{"compound": "AuAlSe2", "space_group": "Ibam", "method": "HSE", "calculated band gap [eV]": 2.10}
{"compound": "LaRhGe", "space_group": "I41md", "method": "r²SCAN", "magnetic moment [μB per atom]": 0.00}
{"compound": "lithium strontium germanide (LiSr₂Ge₃)", "space_group": "P6/mmm, No. 191", "method": "r²SCAN", "share of sunlight that a flat surface absorbs [%]": 61, "plasmonic quality −ε1/ε2 at 250 nm": 0.24, "reflectance at 250 nm [%]": 43, "transmittance of daylight through a film 10 nm thick [%]": 33, "contrast of the reflectance between polarisations at 250 nm [points]": 22, "ratio of the second-greatest to the greatest of the three principal plasma energies": 0.46}
{"compound": "NaMgBO₃", "space_group": "P2₁3, No. 198", "method": "r2SCAN, of the electrons alone, at long wavelengths", "refractive index": 1.535, "birefringence": 0.000}
{"compound": "chromium oxide (Cr₃O₄)", "space_group": "I4₁/amd, No. 141", "method": "r2SCAN+U", "formation energy [eV per atom]": -2.18, "experimental value": "Cr3O4 (phase not stated): formation enthalpy = -1417.5 kJ/mol, or -2.0987 eV/atom (298 K)"}
{"compound": "MoPt2-type WPt₂", "method": "GGA-PBEsol", "magnetic moment [μB per atom]": 0.00}
{"compound": "Ca2P2O7", "space_group": "C2/m", "method": "r²SCAN", "strongest infrared line [cm⁻¹]": 1077, "strength of the strongest infrared line [km/mol per formula unit]": 1778, "strength per volume of all the infrared lines [km/mol per Å³]": 58.72, "share of the strongest infrared line in the strength of all [%]": 21, "highest vibration at Γ, without the longitudinal shift [cm⁻¹]": 1105}
{"compound": "hexagonal GaTe", "method": "r2SCAN+rVV10", "density [g/cm³]": 5.36, "energy above competing phases [meV/atom]": -83, "experimental value": "GaTe (monoclinic, C2/m): density = 5.44 g/cm³"}
{"compound": "ordered RbHg₀.₅Cd₀.₅Br₃", "space_group": "Fm-3m, No. 225", "method": "r2SCAN+rVV10", "magnetic moment [μB per atom]": 0.00}
{"compound": "ordered SbOBr₀.₅Cl₀.₅", "space_group": "Pm, No. 6", "method": "r²SCAN", "density [g/cm³]": 4.29, "energy above competing phases [meV/atom]": 20, "cohesive energy [eV/atom]": 3.42}
{"compound": "barium lanthanum beryllium oxide (BaLa₂BeO₅)", "space_group": "I4/mcm, No. 140", "method": "GGA-PBEsol", "density [g/cm³]": 6.79}
{"compound": "cobalt phosphide (CoP₂)", "space_group": "P2₁/c, No. 14", "method": "HSE", "calculated least direct gap [eV]": 0.77, "experimental value": "band gap = 0.34 eV (powder, temperature dependence of resistivity)"}
{"compound": "ordered Cs₀.₅Na₀.₅SbSe₂", "space_group": "P2/c, No. 13", "method": "r2SCAN+rVV10", "magnetic moment [μB per atom]": 0.00}
{"compound": "YPdAl", "space_group": "Pnma", "method": "r²SCAN", "volume [Å³ per atom]": 19.8}
{"compound": "SrHgSi", "space_group": "Imma", "method": "r²SCAN", "spin polarisation of the current, negative for the minority spin [%]": 0.0}
{"compound": "HAsO₂", "space_group": "Pca2₁, No. 29", "method": "r2SCAN+D4", "volume [Å³ per atom]": 13.6}
{"compound": "KBaInBr4", "space_group": "I212121", "method": "r2SCAN+rVV10", "formation energy [eV per atom]": -1.85}
{"compound": "Rb3AuSiF6", "space_group": "P4/mbm", "method": "r²SCAN", "formation energy [eV per atom]": -2.77}
{"compound": "YZnGa intermetallic", "space_group": "P6₃mc, No. 186", "method": "r²SCAN", "phonon-limited resistivity at 300 K along the best direction in r2SCAN [μΩ cm]": 14.68, "ratio of the highest to the lowest resistivity by direction in r2SCAN": 3.88, "phonon-limited resistivity at 77 K by Ziman's formula in r2SCAN [μΩ cm]": 3.08, "rise of the phonon-limited resistivity with temperature at 300 K [% per K]": 0.36, "Drude lifetime of the electrons at 300 K in r2SCAN [fs]": 41.2, "plasma energy in r2SCAN [eV]": 2.47}
{"compound": "ordered K₀.₂₅Na₀.₇₅AlSiO₄", "space_group": "I-4, No. 82", "method": "r²SCAN", "volume [Å³ per atom]": 13.9, "experimental value": "K0.25Na0.75AlSiO4 (P63): volume = 13.02 Å³/atom (diffraction)"}
{"compound": "KNa2Cu3As2", "space_group": "R-3m", "system": "temperature: 600, bands: hse06, carriers: electrons, doping: 20", "method": "phonons at Γ and the response to a field (r2SCAN)", "static permittivity, as AMSET was given it": 15.2, "polar phonon's effective energy [meV]": 20}
{"compound": "HgInPb intermetallic", "space_group": "P3m1, No. 156", "method": "linear response in PBEsol", "electron-phonon coupling λ": 1.47}
{"compound": "MgAsS₃", "space_group": "C2/m, No. 12", "method": "r2SCAN with independent particles and HSE06's gap, where absorption reaches 1 per μm", "remark": "by direct transitions alone, 0.24 eV above the indirect gap", "photon energy at which absorption reaches 1 per μm [eV]": 3.45}
{"compound": "CeCo2B6", "space_group": "Immm", "method": "GGA-PBE", "magnetic moment [μB per atom]": 0.00}